DFT results

[HSE06@PBE] PbO (space group P4/nmm): computed minimum direct energy gap = 3.302 eV; vs experiment: smallest direct gap 2.84 eV (300 K, optical absorption)
[PBE+D3(BJ)] Bi₃SbSeTe₅ (space group Cm, no. 8), nanosheet, layer number N = 1: computed minimum direct energy gap = 1.149 eV